Simulation summary

## (11-20)-oriented hcp nickel surface, 4.9 Å thick layer
LDA results
magnetic moment: 0.68 μB per atom

## (101)-oriented Mn2WTa3 surface in P4/mmm, no. 123, 11.7 Å thick layer
PBEsol results
magnetic moment: 0.25 μB per atom

## CoFeLaAsN in Cmc21, no. 36
HSE06 results
remark: doubtful
magnetic moment: 0.38 μB per atom

## (100)-oriented Co5Fe2Si surface in Pbam, no. 55, 4.8 Å thick layer
r2SCAN results
magnetic moment: 1.83 μB per atom

## MnIr2Ni6 in P-1, (001) surface, 21.6 Å film
vdW-DF-C09 results
remark: not the ground state
magnetic moment: 0.50 μB per atom

## (11-20)-oriented Ni2PtCo4 surface in R3m, no. 160, 5.1 Å thick layer
EV93 results
magnetic moment: 1.28 μB per atom

## Hf5MnFe4 in P4/mmm, (110) surface, 6.6 Å film
HSE06 results
magnetic moment: 0.74 μB per atom

## GdCu, (110) film, about 12 Å thick
PBEsol results
magnetic moment: 3.58 μB per atom

## CrLa3O in Pm-3m, no. 221
HSE06 results
magnetic moment: 0.82 μB per atom

## Co2Pt3Cu in P4/mmm
r2SCAN results
magnetic moment: 0.85 μB per atom

## (10-10)-oriented Pt6FeV2 surface in P-62m, no. 189, 19.1 Å thick layer
r2SCAN+rVV10 results
remark: not the ground state
magnetic moment: 0.53 μB per atom

## Cu5Co4 in I4/mmm, no. 139
PBEsol results
magnetic moment: 0.70 μB per atom

## Co2AgCu in I4/mmm, (100) surface, 3.6 Å film
HISS results
remark: doubtful: the cells may be in different spin or electronic states, so their differences needn't come from the stated change
magnetic moment: 1.02 μB per atom

## Au3AgPd4V4 in C2, no. 5
WC results
magnetic moment: 0.00 μB per atom

## (100)-oriented VCuK2Se4 surface in Fddd, no. 70, 6.9 Å thick layer
r2SCAN+rVV10 results
remark: doubtful: the run may have ended in a false, metastable or unconverged electronic or spin state
magnetic moment: 0.18 μB per atom

## TiAl3-type Pt3V
vdW-DF-cx results
magnetic moment: 0.12 μB per atom
lab value: saturation moment per atom = 0.025 μB (4.2 K, high-field magnetization to 150 kOe)